Computed values

formula, symmetry, case, expt., method, remark, result
SrCaO2, "P-6m2, no. 187", +2% uniaxial strain parallel to [1-100], -, GLLB-SC, -, hole conductivity effective mass (directional harmonic mean) 1.079 m_0
TiO2(B), C2/m, -, "TiO2 (anatase, I41/amd): hole mass 0.8 m_e (298 K)", GFN1-xTB (tight binding), doubtful, hole conductivity effective mass (directional harmonic mean) 2.915 m_0
BiSbSTe2, R3m, +2% biaxial strain in the (0001) plane, -, r2SCAN+D4, -, hole conductivity effective mass (directional harmonic mean) 0.678 m_0; elastic strain energy 5.893 meV per atom; avg. in-plane stress (+ = tension) 1.517 GPa
Ge3Hf3N8, P-6, -3% biaxial strain in the (0001) plane, -, r²SCAN, -, hole conductivity effective mass (directional harmonic mean) 1.626 m_0; avg. in-plane stress (+ = tension) -7.370 GPa
beta-Li2SO4, P21/c, -2.25% uniaxial strain along [010], -, r²SCAN, doubtful, hole conductivity effective mass (directional harmonic mean) 5.834 m_0
Ruddlesden-Popper distrontium stannate, "I4/mmm, no. 139", (110)-plane biaxial strain: -0.8%, -, GGA-PBEsol, doubtful, hole conductivity effective mass (directional harmonic mean) 1.322 m_0
3R-copper aluminum dioxide, -, -, "hole mass 0.9 m_e (delafossite 3R, single crystal, in the basal plane, 300 K, ARPES)", PBE+D3(BJ), doubtful, hole conductivity effective mass (directional harmonic mean) 2.043 m_0
ScInAlN3, "P3m1, no. 156", "under uniaxial strain of +1.5% in the [11-20] direction, other dimensions fixed", -, r²SCAN, -, hole conductivity effective mass (directional harmonic mean) 0.810 m_0; elastic strain energy 3.075 meV per atom; uniaxial tensile stress (negative in compression) 5.979 GPa
Be2Zn2S3Se, "P3m1, no. 156", -, -, GGA-PBEsol, -, hole conductivity effective mass (directional harmonic mean) 0.493 m_0; Voigt–Reuss–Hill shear modulus 43.01 GPa; modulus of elasticity (Hill average) 109.9 GPa; single-crystal elastic constant C11 139.6 GPa; single-crystal elastic constant C12 56.07 GPa
SiGe, "Cm, no. 8", -, -, GGA-PBEsol, -, hole conductivity effective mass (directional harmonic mean) 0.128 m_0
Al2InGaO6, "P-6m2, no. 187", under 6 GPa, -, GGA-PBEsol, doubtful, hole conductivity effective mass (directional harmonic mean) 1.652 m_0
In2AlP3, "I-4m2, no. 119", using the In2AlAs3 cell parameters, -, GGA-PBE, -, hole conductivity effective mass (directional harmonic mean) 0.110 m_0; Voigt–Reuss–Hill shear modulus 32.52 GPa; modulus of elasticity (Hill average) 75.58 GPa; single-crystal elastic constant C11 85.54 GPa; single-crystal elastic constant C12 5.71 GPa